Calculated properties

* trigonal Nb2C (niobium subcarbide) in #164: DFT-PBEsol average volume per atom 13.8 Å^3/atom
* ThCr2Si2-type Cu2BaS2: PET-MAD-S 1.6 (machine-learned potential) average volume per atom 19.0 Å^3/atom [experiment: Cu2BaS2 (Pnma): volume = 19.51 Å³/atom (diffraction)]
* cubic PbF2 (lead difluoride) in #225: DFT-PBE average volume per atom 18.0 Å^3/atom [experiment: volume = 17.46 Å³/atom (diffraction)]
* famatinite Cu3SbS4: revPBE average volume per atom 20.6 Å^3/atom [experiment: volume = 19.55 Å³/atom (diffraction)]
* trigonal Zn2STe in #156: DFT (LDA) average volume per atom 23.1 Å^3/atom
* InCu2Sb in P-6m2: DFT-r2SCAN average volume per atom 18.7 Å^3/atom
* RuTi2C2N in P-3m1: PET-OMat-S (machine-learned potential) average volume per atom 9.9 Å^3/atom
* hcp rhenium: DFT-PBEsol average volume per atom 14.6 Å^3/atom [experiment: volume = 14.71 Å³/atom (diffraction)]
* rhombohedral CuGaS2 (copper gallium disulfide) in #166: MACE-MPA-0 (machine-learned potential) average volume per atom 19.6 Å^3/atom [experiment: CuGaS2 (I-42d): volume = 18.72 Å³/atom (diffraction)]
* tetragonal Al2InNAs2 in #119: PET-OMat-S+D3(BJ) (machine-learned potential) average volume per atom 19.0 Å^3/atom
* CaZnC2O6 in R-3: DFT-PBE average volume per atom 11.1 Å^3/atom
* Heusler Pd2LiGe: DFT-PBEsol average volume per atom 13.4 Å^3/atom
* hexagonal MoTaC2 in #187: DFT-PBEsol average volume per atom 10.7 Å^3/atom
* B2 AgSc in #221: DFT-r2SCAN average volume per atom 19.9 Å^3/atom [experiment: volume = 19.86 Å³/atom (diffraction)]
* tetragonal PbTiO3 (lead titanium oxide) in #99, under an applied pressure of 12 GPa: DFT-PBE average volume per atom 11.9 Å^3/atom [experiment: PbTiO3 (P4mm) at ambient pressure: volume = 12.68 Å³/atom (298 K, diffraction)]
* hcp Y in P63/mmc, -1.5% biaxial strain in the (11-20) plane: DFT-r2SCAN average volume per atom 32.8 Å^3/atom [experiment: unstrained Y (P63/mmc): volume = 33.79 Å³/atom (diffraction)]
* magnesium aluminum oxide spinel, -4.5% biaxial strain parallel to (001): PET-OMAD-S+D3(BJ) (machine-learned potential) average volume per atom 9.0 Å^3/atom [experiment: unstrained MgAl2O4 (Fd-3m): volume = 9.87 Å³/atom (diffraction)]
* tetragonal GaBSb2 in #115: PET-OMAD-S (machine-learned potential) average volume per atom 22.7 Å^3/atom
* tetragonal CaRbSb in #129: DFT-PBEsol average volume per atom 39.8 Å^3/atom
* cubic NiSi2 (nickel disilicide) in #225, -1.5% uniaxial deformation along [001]: vdW-DF average volume per atom 14.3 Å^3/atom [experiment: unstrained NiSi2 (Fm-3m): volume = 13.17 Å³/atom (diffraction)]
* cubic Li2NaSb in #225: DFT-PBEsol average volume per atom 19.5 Å^3/atom
* orthorhombic MoWN2 in #25: PET-OMat-S (machine-learned potential) average volume per atom 10.3 Å^3/atom
* rhombohedral VZrC in #160: DFT-r2SCAN average volume per atom 13.9 Å^3/atom
* rhombohedral AlInO3 in #160, -2.4% biaxial strain parallel to (0001): DFT-PBEsol average volume per atom 10.6 Å^3/atom
* rorisite (CaFCl) in P4/nmm, at 4 GPa: PET-OMAD-S+D3(BJ) (machine-learned potential) average volume per atom 15.3 Å^3/atom [experiment: CaFCl (P4/nmm) at ambient pressure: volume = 17.23 Å³/atom (diffraction)]
* rhombohedral InNaSe2 in #166: DFT-PBEsol average volume per atom 23.8 Å^3/atom [experiment: volume = 23.79 Å³/atom (diffraction)]
* tetragonal Al5Mo3 in #123: DFT-r2SCAN average volume per atom 15.1 Å^3/atom
* InP (indium(III) phosphide), under an applied pressure of 2 GPa: DFT-PBEsol average volume per atom 24.6 Å^3/atom [experiment: InP (F-43m) at ambient pressure: volume = 25.41 Å³/atom (diffraction)]
* trigonal AlGaAs2 in #156, under an applied pressure of 4 GPa: DFT-PBEsol average volume per atom 21.9 Å^3/atom
* B1 scandium mononitride: DFT-r2SCAN average volume per atom 11.4 Å^3/atom [experiment: volume = 10.94 Å³/atom (diffraction)]
* rock-salt InN in Fm-3m: DFT-PBE average volume per atom 13.1 Å^3/atom [experiment: InN (P63mc): volume = 15.39 Å³/atom (diffraction)]
* tetragonal NbAs (niobium monoarsenide) in #109, under an applied pressure of 5 GPa: DFT-PBE average volume per atom 17.2 Å^3/atom [experiment: NbAs (I41md) at ambient pressure: volume = 17.39 Å³/atom (diffraction)]